Task: estimate the r2SCAN result for barium tetragermanate (space group P-6c2, no. 188).
Answer: atomic volume 14.2 Å3/atom
As measured, BaGe4O9 (P3) has a volume of 13.17 Å³/atom (diffraction).

Q: What does r2SCAN give for Ba2BiInO6 (space group R-3) (remark: no self-trapped carrier was found)?
A: The self-trapping energy EST for electrons is 0.00 eV.

Q: What does r2SCAN give for the (10-10) surface of hP16-WB3 (space group P63/mmc)?
A: The work function is 5.79 eV.

Task: estimate the VASP (PBEsol) result for GaP grown in a hydrogen ambient (10^−3.5 bar, 480 °C, anion share 0.8) with Be at a doping level of 10^18.1 cm⁻³ and given a post-growth anneal at 350 °C.
Answer: log10 p (cm^-3) 18.00 and thermodynamic supersaturation -0.155 eV

Task: estimate the r2SCAN+U+rVV10 result for FeMoO4Cl (space group P4/nmm, no. 129).
Answer: E_form -1.67 eV/atom

Task: estimate the r2SCAN+rVV10 result for BaP (space group Fm-3m).
Answer: maximum local magnetic moment 0.73 μB, μ_0M_s 0.16 T, abs(P(EF)) 95 % and lowest energy among non-FM spin configurations, referenced to FM 6 meV per magnetic atom

Q: What does r2SCAN+rVV10 give for α-gallium germanium telluride?
A: The magnetic moment is 0.00 Bohr magnetons per atom.

Task: estimate the r2SCAN result for alpha-SnS (space group Pnma).
Answer: E_form -0.49 eV/atom
In experiments on it, the formation enthalpy is -100 kJ/mol (298 K).

Q: What does r2SCAN+rVV10 give for a BiICl2(001) slab (space group C2/m, no. 12) (against: InP)?
A: The semi-local DFT ionization potential (IP) is 7.05 eV and the semi-local DFT electron affinity (EA) is 4.20 eV.

Q: What does HSE06+D3 give for TlScSe2 (space group P63/mmc)?
A: The atomic volume is 24.6 Å3/atom.

Q: What does r2SCAN give for Si: silicon with 1 B and 3 O added, and 1 Si removed, in charge state −1, structure 6a2f20?
A: The E − E_initial is -1.47 eV.

Q: What does r2SCAN+rVV10 give for thorium tritelluride (space group P21/m, no. 11)?
A: The magnetic moment is 0.00 Bohr magnetons per atom.

Task: estimate the r2SCAN result for aluminum tetraoxycarbide (space group Cmc21, no. 36).
Answer: atomic volume 12.4 Å3/atom
Experiment gives it a volume of 12.46 Å³/atom (diffraction).

Q: What does r2SCAN+rVV10 give for Ba4Ge4H (space group Pmc21, no. 26)?
A: The magnetic moment is 0.00 Bohr magnetons per atom.

Q: What does PBE give for YTiPt2 (space group Fm-3m, no. 225)?
A: The atomic volume is 18.8 Å3/atom.

Task: estimate the r2SCAN+U result for a neutral O monovacancy in Sr2CrNpO6 (space group I4/m, no. 87).
Answer: total magnetic moment change ΔM upon vacancy formation 4 μB

Q: What does r2SCAN+rVV10 give for Ti2CdC MAX phase?
A: The E_form is -0.64 eV/atom.

Q: What does r2SCAN give for AlB2-type DyGa2 (remark: 4f moments left out)?
A: The magnetic moment is 0.00 Bohr magnetons per atom.

Q: What does HSE06 give for stishovite (SiO2) (space group P42/mnm)?
A: The computed Eg is 7.73 eV.
Experiment gives SiO2 (P42/mnm) an optical gap of 8.75 eV (single crystal, 290 K, optical absorption threshold).

Task: estimate the PBE result for a HgTaS2(0001) slab (space group P-6m2, no. 187).
Answer: γ_surf 0.04 J/m^2

Task: estimate the r2SCAN result for BaRh2B2 (space group I4/mmm, no. 139).
Answer: magnetic moment 0.00 Bohr magnetons per atom

Task: estimate the r2SCAN result for rhombohedral LaOF (space group R-3m).
Answer: optical dielectric constant calculated with r2SCAN 3.41

Task: estimate the r2SCAN+rVV10 result for Sr3Sn4Se7 (space group C2, no. 5).
Answer: magnetic moment 0.00 Bohr magnetons per atom

Q: What does r2SCAN give for Hg2Zr5N4 (space group R-3m, no. 166)?
A: The E_form is -1.45 eV/atom.